DFT results

compound	symmetry	observed	theory	remark	magnetic moment [μB/atom]
GdRh2Si2	I4/mmm	-	LAK	in its own antiferromagnetic order	0.00
osmium(IV) oxide	#136	-	r2SCANh	in its own antiferromagnetic order	0.00
hetaerolite (zinc manganese oxide)	-	-	rVV10	in its own antiferromagnetic order	0.00
La4Cu6MnS10	#2	-	HSE06+D3	D3 may have made this false; in its own antiferromagnetic order	0.00
europous oxide	#225	saturation moment per atom = 3.4 μB (NaCl type, 0 K)	vdW-DF2	-	3.48
EuMg2Sb2	#164	saturation moment per atom = 1.4 μB (trigonal CaAl2Si2-type, single crystal, in a saturating field, 1.8 K, isothermal magnetization up to 5.5 T)	r2SCAN+D3	in its own antiferromagnetic order	0.00
chromium germanium carbide MAX phase	-	-	optB86b-vdW	in its own antiferromagnetic order	0.00
Magnéli phase W10O29	-	-	PBE+U	-	0.04